Crystal	Space group	System	Functional	Remark	Result	experiment
CaMo2O4	Cmcm	neutral O interstitial (O_i), 42-atom supercell	r2SCAN	-	largest shift of a host atom 0.669 Å	-
CdHgS2	Pmc21	-	HSE06	-	lattice constant a 4.183 Å; lattice constant b 7.230 Å; lattice constant c 6.808 Å; density 6.083 g/cm³; mean distance to the nearest neighbour 2.551 Å; shortest distance between two atoms 2.547 Å	-
YbMgGe	Pnma	neutral missing Yb atom (v_Yb), 24-atom supercell	LAK	-	density of states within about 0.4 eV of the Fermi level 0.343 states/eV per atom	-
InGaN2	-	(100) slab, ~8 Å slab cut parallel to {11-20} of the hexagonal parent structure, with Al occupying the outermost In sites	PBEsol	-	electron affinity 4.56 eV	-
Ti3HfCN3	Amm2	neutral missing N atom (v_N) (next to 1 Hf and 5 Ti), 32-atom host supercell, chemical potentials taken from the elemental phases	r2SCAN+SOC	doubtful: it includes the strain energy of another functional's geometry	formation energy 3.18 eV	-
Y6AlSb2	P-62m	neutral C in an interstitial position (C_i), 27-atom supercell	LDA	-	density of states within about 0.4 eV of the Fermi level 1.213 states/eV per atom	-
CaLa4Se5	I4/m	neutral C in an interstitial position (C_i), 30-atom host supercell, chemical potentials taken from the elemental phases	GAM	doubtful: it includes the strain energy of another functional's geometry	formation energy 2.57 eV	-
ZrMn4In	F-43m	-	PBEsol	-	density of states within about 0.4 eV of the Fermi level 1.269 states/eV per atom; spin polarisation near the Fermi level 28.19 %; largest spin moment on one atom 0.583 μB	-
Ag2AsS3	Imm2	-	PET-OMAD-S (machine-learned potential)	without LO-TO splitting	highest zone-center phonon frequency 365 cm-1	-
SrSO2	Aea2	-	PBEsol	-	mean electronic relative permittivity 4.069; long-wavelength refractive index (mean over directions) 2.017	-
LaScPd2Ga2	P-3m1	-	vdW-DF	doubtful: it includes the strain energy of another functional's geometry	formation energy -0.80 eV/atom	-
Mg7Sb	P-6m2	-	vdW-DF-cx	doubtful	density of states within about 0.4 eV of the Fermi level 0.430 states/eV per atom	-
Ta3Pd	Cmmm	(100) surface, 8.6 Å film	r2SCAN	-	surface energy 2.74 J/m2	-
Ti2TaW2N5	P3m1	substitutional P on the N site (P_N) (next to 3 Ta and 3 Ti), substitution level 1/20	PBEsol	-	density of states within about 0.4 eV of the Fermi level 0.418 states/eV per atom	-
YNiCuSi2(100) surface	I-4m2	11.8 Å thin film	r2SCAN	-	mean distance to the nearest neighbour 2.427 Å; distance between the film's outermost nuclei 10.23 Å; shortest distance between two atoms 2.229 Å	-
In2Al3GaTe5Se	Cm	-	PET-OMAD-S+D3(BJ) (machine-learned potential)	-	volume 28.7 Å³/atom	-
CePtIn	P-62m	-	PBEsol	-	lattice constant a 7.489 Å; lattice constant c 4.058 Å; density 11.38 g/cm³; mean distance to the nearest neighbour 2.877 Å; shortest distance between two atoms 2.769 Å	a = 7.653, c = 4.068 Å
SrPtZn(10-10) surface	P-62m	18.8 Å thin film	r2SCAN+SOC	-	surface energy 0.87 J/m2	-
Ti3IrRh2(101) surface	P4/mmm	8.4 Å thin film	HSE06	-	density of states within about 0.2 eV of the Fermi level 0.280 states/eV per atom	-
SrCu2Se2	P-3m1	-	MACE-MPA-0 (machine-learned potential)	doubtful: the cell is unstable against strain in DFT	elastic constant C11 104.8 GPa; elastic constant C12 38.63 GPa; elastic constant C13 35.86 GPa; elastic constant C33 109.5 GPa; elastic constant C44 -2.95 GPa	-
ScNiSi	Imma	-	PBEsol+DMFT	-	largest lasting moment of a d shell in the paramagnet 0.057 μB; largest instantaneous moment of a d shell 1.014 μB; mass enhancement of the quasiparticles 1.100	-
Sr2PtIn6	P-3m1	-	PET-OMat-S (machine-learned potential)	-	lowest optical phonon at the zone centre (negative if imaginary) 30.51 cm⁻¹	-
Au3AgSn3	R-3	-	PET-OMat-S (machine-learned potential)	-	shear modulus (Hill average) 9.59 GPa; Young's modulus (Hill average) 27.12 GPa; elastic constant C11 73.92 GPa; elastic constant C12 54.97 GPa; elastic constant C13 33.09 GPa; elastic constant C33 79.52 GPa	-
Cu2Al3	C2/m	-	r2SCAN	-	lattice constant a 4.669 Å; lattice constant b 13.19 Å; lattice constant c 2.796 Å; density 5.015 g/cm³; mean distance to the nearest neighbour 2.531 Å; mean distance from Cu to its 12 nearest neighbours 2.660 Å	-